Calculated properties

- BiTe (Fm-3m): r2SCAN+rVV10 cell volume per atom 33.2 Å3/atom [experiment: volume 33.85 Å³/atom (diffraction)]
- BiNiTe (P213): DFT (PBEsol) logarithmic average phonon frequency ω_log 11.6 meV, electron–phonon coupling constant times mean square phonon energy 60 meV²
- triclinic MoLi4O5 (#2): r2SCAN+U cell volume per atom 8.8 Å3/atom [experiment: volume 8.91 Å³/atom (diffraction)]
- hexagonal ZnLi6Si3 (#187): r2SCAN+rVV10 net spin moment 0.00 μB/atom
- tetragonal ordered PbBr0.5Cl1.5 (#115): DFT (r2SCAN) net spin moment 0.00 μB/atom
- Na3Cd2TaO6 (C2/m): Boltzmann equation in r2SCAN relative coherence contribution to the lattice thermal conductivity at 300 K (BTE, r2SCAN) 11 %, lattice thermal conductivity (κxx + κyy + κzz)/3 at 300 K in r2SCAN 3.82 W/(m K), max-to-min anisotropy ratio of the phonon thermal conductivity at 300 K from r²SCAN BTE calculations 1.46, lowest principal lattice thermal conductivity at 300 K from the phonon Boltzmann equation with r2SCAN force constants 2.92 W/(m K), mean fractional phonon linewidth at T = 300 K from r²SCAN Boltzmann transport calculations 4.2 %
- orthorhombic K2BC3N3 (#43): r2SCAN+rVV10 density 1.78 g/cm^3, energy above the lowest-energy combination of other phases 362 meV/atom, cohesive energy of the solid 5.38 eV atom⁻¹ [experiment: K2BC3N3 (orthorhombic): density 1.749 g/cm³ (150 K, calculated from X-ray cell)]
- rhombohedral tin triphosphide (SnP3) (#166): r2SCAN, for the best-conducting or the mean polarisation photon energy at which the interband ε2 reaches 1 for the best-conducting or the mean polarization 0.33 eV
- orthorhombic BaSiN2 (#64): DFT-LDA density 5.52 g/cm^3
- tetragonal RuYP (#129): DFT (PBEsol) net spin moment 0.00 μB/atom
- orthorhombic BeCuNb (#74): DFT (r2SCAN) density 7.29 g/cm^3, energy above the lowest-energy combination of other phases 42 meV/atom, cohesive energy of the solid 4.81 eV atom⁻¹, total DOS at the Fermi energy 0.54 per eV per atom
- LuGe3 (Cmcm): r2SCAN+rVV10 cell volume per atom 19.3 Å3/atom
- orthorhombic LuBaAgSe3 (#63): r2SCAN+rVV10 density 6.99 g/cm^3, energy above the lowest-energy combination of other phases -7 meV/atom, cohesive energy of the solid 4.77 eV atom⁻¹
- Cs2NaBAs2 (Immm): r2SCAN+rVV10 (remark: without LO-TO splitting) ω_max(Γ) 980 cm-1
- monoclinic BaAsS3 (#14), gap: HSE06: the Bethe-Salpeter equation (on r2SCAN's bands, from HSE06's gap) energy of the lowest optically active exciton (with Eg from HSE06) 2.64 eV
- tetragonal SnSrF4 (#129): r2SCAN+rVV10 density 4.45 g/cm^3, cohesive energy of the solid 4.82 eV atom⁻¹
- B2 ruthenium monoaluminide (#221): DFT (PBEsol) logarithmic average phonon frequency ω_log 19.1 meV, λL (clean limit) 29 nm, intrinsic coherence length ξ0 4337 nm, electron–phonon coupling constant times mean square phonon energy 177 meV²
- rhombohedral HfCa2P2Br2 (#166): r2SCAN+rVV10, without spin-orbit coupling me* 0.45 m0
- trigonal Ag6ClF2 (#164): r2SCAN+rVV10 cell volume per atom 16.0 Å3/atom
- YScCF2 (P3m1): r2SCAN+rVV10 density 4.64 g/cm^3, energy above the lowest-energy combination of other phases 62 meV/atom, cohesive energy of the solid 6.31 eV atom⁻¹
- monoclinic lithium scandium diphosphate (LiScP2O7) (#4): at 0 K, r2SCAN maximum clamped Pockels coefficient r^S 1.87 pm/V, maximum ratio of clamped n³r to the dielectric constant in the field direction 1.22 pm/V, clamped Pockels figure of merit n³r maximised over direction 8.2 pm/V
- Sb3S4Cl (P21/m): r2SCAN+rVV10 density 4.31 g/cm^3, energy above the lowest-energy combination of other phases 10 meV/atom, cohesive energy of the solid 3.20 eV atom⁻¹
- tetragonal HgMg2Ra3 (#123): anisotropic Eliashberg theory in PBEsol critical temperature within the anisotropic Migdal–Eliashberg formalism 0.0 K
- rhombohedral PbTl2S2 (#166): optB86b-vdW net spin moment 0.00 μB/atom